DFT results

HSE06@PBE predicts that 19H-SiC has a calculated E_g (direct) of 4.161 eV. In the lab, SiC (cubic, F-43m) shows a smallest direct gap of 6.0 eV (300 K).
PET-OMat-S (machine-learned potential) predicts that PdCoSe2 (space group R-3m, no. 166) (-2.4% biaxial strain in the (0001) plane) has an atomic volume of 17.9 A^3/atom.
DFT-LDA predicts that B2 IrAl (space group Pm-3m, no. 221) has an enthalpy of formation of -0.97 eV per atom. In the lab, it shows a formation enthalpy of -185 kJ/mol, or -0.961 eV per atom (give or take 0.018, by direct synthesis calorimetry).
r2SCAN meta-GGA predicts that HfTiMo2Si8 (space group Pm, no. 6) (+0.8% biaxial strain in the (100) plane) has an average DOS within approximately ±0.4 eV of the Fermi level of 0.374 states/eV per atom, an E_strain of 1.447 meV per atom and a mean in-plane normal stress in the tension-positive convention of 1.969 GPa.
DFT (PBEsol) predicts that Mn2CuAl (space group Pmmm, no. 47) (+1.5% shear strain between [010] and [100]) has a mean nearest-neighbour distance of 2.556 Å, a d_min(Cu–first shell) of 2.549 Å and a longest Cu–X distance (X = first-shell neighbor) of 2.679 Å.
rev-vdW-DF2 predicts that Ge2NF (space group Aem2, no. 39) has an enthalpy of formation of -0.47 eV per atom.
RPBE gives FeNiO2 (space group C2/m) (+1% uniaxial strain along [010]) (remark: doubtful: the average over energy may be far from the value at the Fermi level itself, and can even change the other way) an average DOS within approximately ±0.4 eV of the Fermi level of 0.770 states/eV per atom.
DFT (PBEsol) gives Mn2CoNiGe2 (space group P-6m2, no. 187) (-1.5% biaxial strain in the (0001) plane, other dimensions held) an average DOS within approximately ±0.2 eV of the Fermi level of 0.783 states/eV per atom, a spin polarization P close to the Fermi level of -16.26 %, a largest atomic spin magnetic moment of 2.325 Bohr magnetons, an E_strain of 9.029 meV per atom and a mean in-plane normal stress in the tension-positive convention of -7.765 GPa.
DFT (PBEsol) predicts that ordered ZnS0.5Se0.5 (space group P3m1, no. 156) (+2.4% biaxial strain in the (0001) plane) has an out-of-plane strain ε_⊥ for the (0001) orientation of -1.488 %.
DFT-LDA gives VSnTe4 (space group P2/m, no. 10) an average DOS within approximately ±0.4 eV of the Fermi level of 0.720 states/eV per atom and a largest atomic spin magnetic moment of 0.001 Bohr magnetons.
SevenNet-0 (machine-learned potential) predicts that AgHF2 (space group R-3m, no. 166) has an enthalpy of formation of -1.30 eV per atom.
DFT (PBE) gives CaZn3O4 (space group R3m, no. 160) a direction-averaged hole mass m_h (harmonic mean) of 1.024 mₑ.
DFT (PBE) predicts that In3O4Br (space group P4/mmm, no. 123) (at 4 GPa) (remark: doubtful) has an average DOS within approximately ±0.2 eV of the Fermi level of 0.096 states/eV per atom.
DFT (PBEsol) gives Tl2Cu2SnS4 (space group Ibam) (+1.2% biaxial strain in the (100) plane) an a-axis lattice constant of 5.142 Å, a unit cell dimension b of 11.45 Å, a lattice constant c of 13.52 Å, a mass per unit volume of 6.532 g/cm³, a mean nearest-neighbour distance of 2.500 Å and a d_min(S–first shell) of 2.279 Å. Experiment gives Tl2Cu2SnS4 (Ibam) a = 5.379, b = 11.268, c = 13.413 Å (175 K, diffraction, on the paper's own axes).
rev-vdW-DF2 gives InAlPI (space group P4mm) (on the lattice of InGaPI) a mean nearest-neighbour distance of 2.804 Å and a mean distance between the aluminum site and the 5 closest atoms of 2.637 Å.
RPBE gives wurtzite CuCl (space group P63mc) (-1.6% uniaxial strain along [1-100]) a calculated electronic band gap of 0.58 eV. As measured, unstrained CuCl (F-43m) has a band gap of 3.35 eV (bulk).